DFT results

Cs2PuCl6 (P-3m1) (+2.4% biaxial strain in the (11-20) plane, other dimensions held) was studied in PBEsol, where its softest optical mode frequency at q = 0 (negative if unstable) equals 29.75 cm⁻¹.
Within HSE06, Cu2InAuSn2 (P-4m2, No. 115) is found to have a density of electronic states g(E) within roughly 0.2 eV on either side of the Fermi level of 0.312 states/eV per atom.
Within r²SCAN, GaAl3P3Sb (Amm2, No. 38) is found to have a softest optical mode frequency at q = 0 (negative if unstable) of 61.99 cm⁻¹.
Within PET-OMAD-S (machine-learned potential), CaMg3C8 (Immm, No. 71) is found to have an enthalpy of formation of 0.42 eV atom⁻¹.
Within rVV10, Hf3Se4Te2 (C2/m) (-4.5% biaxial strain in the (100) plane) is found to have a calculated bandgap energy of 0.00 eV.
Within HSE06, Ta3Au (Cmmm, No. 65) is found to have a volume per atom of 17.7 Å³/atom. As measured, Ta3Au (Pm-3n) has a volume of 17.78 Å³/atom (diffraction).
Within HISS+SOC, BaSnV2O8 (P-3m1, No. 164) is found to have a C33 of 99.70 GPa, a C44 of 28.40 GPa, a Poisson's ratio (Voigt–Reuss–Hill average) of 0.314, a longitudinal sound speed in the polycrystalline material of 5.380 km/s, a transverse acoustic velocity v_T in polycrystalline form of 2.801 km/s and an elastic-constant Debye temperature T_D of 369.5 K.
Sn5GeSi3C (Cm) was studied in optB88-vdW, where its calculated bandgap energy equals 0.00 eV.
barium digermanide (I41/amd, No. 141) (using the BaSi2 cell parameters) was studied in PBEsol+SOC, where its calculated bandgap energy equals 0.00 eV. Experimentally, unstrained BaGe2 (orthorhombic, Pnma) has a band gap of 1.0 eV.
AlBN2 (Pm, No. 6) was studied in RS-DDH, where its calculated bandgap energy equals 3.26 eV.
Within HISS, SrPt3Al2 (P6/mmm, No. 191) is found to have a calculated bandgap energy of 0.00 eV.
Within LDA, L12 ZrIr3 is found to have an enthalpy of formation of -0.77 eV atom⁻¹.
Within rev-vdW-DF2, KNa2BN2 (I4/mmm, No. 139) is found to have an enthalpy of formation of -0.62 eV atom⁻¹.
Rb3GaH6 (Fm-3m, No. 225) was studied in PBEsol, where its G_H equals 6.34 GPa, its Young's modulus E in the Hill approximation equals 17.36 GPa, its C11 equals 42.50 GPa, its C12 equals 11.96 GPa and its C44 equals 3.18 GPa.
Within r²SCAN, BaRhZn2 (R-3m, No. 166) is found to have a density of electronic states g(E) within roughly 0.2 eV on either side of the Fermi level of 0.478 states/eV per atom.
Mg2IrPtCu4 (I4/mmm, No. 139) was studied in PBEsol, where its enthalpy of formation equals -0.22 eV atom⁻¹.
Within optPBE-vdW, TaAgPtPd (I-4m2, No. 119) (using the TaRhPtPd cell parameters) is found to have a density of electronic states g(E) within roughly 0.2 eV on either side of the Fermi level of 0.948 states/eV per atom and a mean Fermi speed of 2.325 10⁵ m/s.
Within HSE06, Sr2Cr3As2O2 (I-4m2) (at 4 GPa) is found to have a calculated bandgap energy of 0.00 eV.
CsKGeCl6 (F-43m, No. 216) was studied in HSE06+BSE, where its ground-state direct-exciton binding energy equals 1.490 eV and its energy of the first bright exciton equals 2.673 eV.
Within vdW-DF2, MgZn4O5 (I-4m2) is found to have a calculated bandgap energy of 1.04 eV. Experiment gives Mg0.2Zn0.8O (wurtzite, P63mc) a band gap of 3.58 eV (film, 300 K, UV-Vis transmittance and reflectance).
Within r2SCAN+rVV10, SnTi2Te6 (P-31m, No. 162) is found to have an enthalpy of formation of -0.56 eV atom⁻¹.
Within HISS, orthorhombic perovskite YGaO3 is found to have a volume per atom of 10.8 Å³/atom.
LuPd2Ga2 (I4/mmm, No. 139) was studied in SevenNet-l3i5 (machine-learned potential), where its enthalpy of formation equals -0.72 eV atom⁻¹.
Within r²SCAN, AlSnO3 (P-31m, No. 162) is found to have a mass per unit volume of 4.659 g/cm^3, an average nearest-neighbor distance ⟨d_NN⟩ of 1.912 angstrom, a length of lattice vector a of 4.969 angstrom, a c-axis lattice parameter of 6.458 angstrom and a mean distance d_avg of the 3 nearest atoms from the Sn site of 1.973 angstrom.
Mg5S2Te3 (I-4m2, No. 119) was studied in PBEsol, where its softest optical mode frequency at q = 0 (negative if unstable) equals 38.97 cm⁻¹, its one-third of the trace of the high-frequency dielectric tensor equals 5.258, its long-wavelength refractive index n_∞ averaged over polarisation directions equals 2.293 and its birefringence n_∥ − n_⊥ relative to the optic axis equals 0.011.
WRuCu2 (I4/mmm, No. 139) was studied in r²SCAN, where its mass per unit volume equals 12.99 g/cm^3, its average nearest-neighbor distance ⟨d_NN⟩ equals 2.559 angstrom, its length of lattice vector a equals 3.619 angstrom, its c-axis lattice parameter equals 8.045 angstrom and its mean distance d_avg of the 12 nearest atoms from the Cu site equals 2.657 angstrom.
Cu2InAlS4 (I-42m, No. 121) was studied in AM05, where its volume per atom equals 19.4 Å³/atom.
Within SCAN, BaSb (P-6m2, No. 187) is found to have a calculated lowest direct band-gap energy E_dir of 0.978 eV.
Within bond-order (force field), CdZnTe2 (Pmm2, No. 25) is found to have a softest optical mode frequency at q = 0 (negative if unstable) of 35.49 cm⁻¹.
Ag2Sb (Fm-3m, No. 225) was studied in HSE06, where its volume per atom equals 23.5 Å³/atom.
Ag2MnPbTe4 (I-42m) (on the lattice of Ag2HgPbTe4) was studied in HSE06, where its magnetic moment equals 0.62 Bohr magnetons per atom.
Within PET-OMAD-S (machine-learned potential), CuHg2GaS4 (I-4, No. 82) is found to have a C44 of 32.02 GPa, a maximum phonon frequency at Γ (simulation cell) of 332.9 cm⁻¹, a Poisson's ratio (Voigt–Reuss–Hill average) of 0.357, a longitudinal sound speed in the polycrystalline material of 3.922 km/s, a transverse acoustic velocity v_T in polycrystalline form of 1.849 km/s and an elastic-constant Debye temperature T_D of 222.9 K.